First-principles data

At the DFT (PBEsol) level, defect chalcopyrite CdAl2S4 [I-4] (at 6 GPa) shows a relative volume variation of -10.84 %.
At the GLLB-SC level, CdSe [F-43m] (constrained to the CdS lattice) shows an electron band mass of 0.11 m0. As measured, CdSe (F-43m) has an electron mass of 0.119 m_e (film, doped, 10.5 nm, 4.2 K, cyclotron resonance).